crystal	symmetry	system	method	remark	result	observed
Pb2SnO4	I4/mmm	-	DD-RSH-CAM	-	theoretical smallest direct gap 3.545 eV	-
Sc3GaAl3N7	R3m	-1% uniaxial strain along [1-100]	MS0	-	theoretical smallest direct gap 2.383 eV	-
ordered Sr0.5Ba0.5O2	C2	on the lattice of SrCaO4	mBJ	-	theoretical smallest direct gap 4.980 eV	-
SrPbMgH6	P3m1	on the lattice of BaSrMgH6	HSEsol	-	theoretical smallest direct gap 3.082 eV	-
CdHgZn4S6	P3m1	-	HSE06	-	theoretical smallest direct gap 1.784 eV; hole effective mass mh* harmonically averaged over directions 0.599 m0	-
CaAg2O4	I41/a	-	HSE06	-	theoretical smallest direct gap 2.556 eV	-
α-NbO2	I41/a	+1% biaxial strain in the (001) plane, other dimensions held	HSE06	-	theoretical smallest direct gap 1.602 eV; E_strained − E_unstrained 3.644 meV per atom; mean in-plane stress σ∥ (positive = tensile) 4.975 GPa	-
Hf3TiS4Se4	P-3m1	+1% biaxial strain in the (0001) plane	vdW-DF-cx	doubtful: the gap is so narrow that the bands may be crossed or inverted	theoretical smallest direct gap 0.220 eV	-
Na3Ba3As2Bi	P-62m	at 4.5 GPa	BEEF-vdW	-	theoretical smallest direct gap 0.823 eV	-
Zr2SnS6	P-3m1	-2.4% biaxial strain in the (0001) plane	CAM-B3LYP	-	theoretical smallest direct gap 5.068 eV	-
Sn2ZrPbO6	P4mm	at 2.5 GPa	r2SCAN	-	theoretical smallest direct gap 2.701 eV	-
C12H8AuN5O3	C2	+1.5% biaxial strain in the (001) plane	r2SCANh	-	theoretical smallest direct gap 2.241 eV	-
TeO2	Ima2	-	LAK	-	theoretical smallest direct gap 3.470 eV	TeO2 (alpha-TeO2 (paratellurite), P41212): smallest direct gap 3.79 eV (powder, diffuse reflectance spectroscopy)
BaAl2TiO6	R-3	on the lattice of BaAl2HfO6	DD-r2SCANH	-	theoretical smallest direct gap 6.064 eV; median optical excitation energy 11.87 eV	-
CaBi2TiO6	R3	at 8 GPa	PBEsol	-	theoretical smallest direct gap 2.789 eV	-
ScAl2CNO	R-3m	-	TASK	-	theoretical smallest direct gap 1.196 eV	-
Cu2GaScO4	P-3m1	-	HSE06	-	theoretical smallest direct gap 3.653 eV	-
BaHfAsPO8	Cm	+2.4% biaxial strain in the (100) plane	B3LYP	-	theoretical smallest direct gap 6.604 eV	-
In2Y2B3N7	Imm2	-	r2SCAN	-	theoretical smallest direct gap 0.351 eV	-
ordered MgAs0.5P3.5	P1	-2% uniaxial strain along [001]	PBEsol	-	theoretical smallest direct gap 0.400 eV	-
ordered MgSb0.5As1.5	Cmc21	-	HSE06	-	theoretical smallest direct gap 1.337 eV	-
coesite (SiO2)	-	+1.6% biaxial strain in the (010) plane	evGW@r2SCAN	-	theoretical smallest direct gap 9.667 eV	unstrained SiO2 (P42/mnm): optical gap 8.75 eV (single crystal, 290 K, optical absorption threshold)
K5PdAgO2	P4/mmm	+2% uniaxial strain along [001]	HSE06	-	theoretical smallest direct gap 1.025 eV; E_strained − E_unstrained 1.833 meV per atom; stress along the uniaxial loading direction (positive for tension) 1.014 GPa	-
BiN2F5	Immm	+3% biaxial strain in the (100) plane, other dimensions held	GW (G0W0 from r2SCAN)	-	theoretical smallest direct gap 6.748 eV	-